- PtIrSi2 [Pm]: PET-OMat-S (machine-learned potential) (remark: without LO-TO splitting) top zone-centre optical mode 434 cm-1
- AlYO3 [P3m1]: vdW-DF-cx (remark: without LO-TO splitting) top zone-centre optical mode 698 cm-1
- B1 PbS: DFT (PBE) (remark: without LO-TO splitting) top zone-centre optical mode 56 cm-1; vs experiment: highest zone-centre phonon 65.04 cm⁻¹ (300 K, zone-centre TO phonon)
- CaB6 [Pm-3m, no. 221]: MACE-MPA-0 (machine-learned potential) (remark: without LO-TO splitting) top zone-centre optical mode 1257 cm-1; vs experiment: highest zone-centre phonon 1279 cm⁻¹ (powder, Raman at ambient pressure)
- Mg5Co9P7 [P-6]: PET-OMat-S (machine-learned potential) (remark: without LO-TO splitting) top zone-centre optical mode 429 cm-1
- Na6S5O [P31m], -1% biaxial strain in the (0001) plane: DFT (PBEsol) (remark: without LO-TO splitting) top zone-centre optical mode 679 cm-1
- beta-AlCo, under biaxial strain of +2% in the (001) plane, other dimensions fixed: DFT (PBE) (remark: without LO-TO splitting) top zone-centre optical mode 304 cm-1
- RuGe [Pm-3m, no. 221], keeping the RuSi lattice: PET-OMAD-S (machine-learned potential) (remark: without LO-TO splitting) top zone-centre optical mode 225 cm-1
- MgSr [Pm-3m, no. 221]: DFT (PBE) (remark: without LO-TO splitting) top zone-centre optical mode 164 cm-1
- H2FeO2, sheet, +0.5% biaxial strain in its plane: DFT (PBEsol) (remark: without LO-TO splitting) top zone-centre optical mode 3666 cm-1
- HgCd5Se2Te4 [P3m1, no. 156]: Stillinger-Weber (force field) (remark: without LO-TO splitting) top zone-centre optical mode 238 cm-1
- chalcopyrite InLiTe2: SevenNet-l3i5 (machine-learned potential) (remark: without LO-TO splitting) top zone-centre optical mode 311 cm-1